LDA (VWN) predicts that Ag<sub>5</sub>Cu (space group P-3m1) has a calculated energy gap of 0.00 eV.
PBEsol gives MgZn<sub>2</sub>O<sub>3</sub> (space group I4/mmm) (at 3 GPa) a calculated energy gap of 1.57 eV. In the lab, MgZn2O3 (alloy, P63mc) shows a band gap of 3.99 eV (film, optical transmission).
PET-OMat-S (machine-learned potential) predicts that Ti<sub>4</sub>TaCo<sub>3</sub> (space group P4/mmm) (+0.8% uniaxial strain along [110]) has a cell volume per atom of 14.3 Å3/atom.
PBEsol gives MgZn<sub>5</sub>S<sub>3</sub>Se<sub>3</sub> (space group P3m1) (-1.2% biaxial strain in the (0001) plane) (remark: without LO-TO splitting) a highest optical phonon frequency at Γ of 368 1/cm.
r2SCAN predicts that RuRh<sub>3</sub>Al<sub>4</sub> (space group P4/mmm) has a cell volume per atom of 13.2 Å3/atom.
PBEsol predicts that FeC2 (space group Immm) has a cell volume per atom of 7.4 Å3/atom.
PBEsol gives ordered In<sub>0.25</sub>Al<sub>0.75</sub>Sb (space group P-43m) (at 3 GPa) (remark: without LO-TO splitting) a highest optical phonon frequency at Γ of 339 1/cm.
PBEsol predicts that NiAs-type TiAs (space group P63/mmc) has a N(E) within ~0.2 eV of E<sub>F</sub> of 0.794 states/eV per atom, an average electron speed at the Fermi level of 3.036 10⁵ m/s, an intraband plasma frequency ω<sub>p</sub> (isotropic average) of 3.413 eV, an ω<sub>p</sub> (basal plane) of 2.968 eV, an intraband plasma frequency ω<sub>p</sub> (E ∥ c) of 4.161 eV and a direction-averaged ρλ of 13.35 10⁻¹⁶ Ω m².
PBEsol gives HfAuGa (space group F-43m) (+2% biaxial strain in the (001) plane) a cell volume per atom of 20.2 Å3/atom.
PET-OMat-S (machine-learned potential) gives Nb<sub>2</sub>VAlN<sub>2</sub> (space group Imm2) a bulk modulus of 197 GPa.
HSEsol predicts that Cu2ZrTe3 (space group C2/m) has a cell volume per atom of 24.4 Å3/atom.
PBEsol gives SrSe<sub>3</sub> (space group Pc) a m<sub>e</sub>* of 0.14 m₀.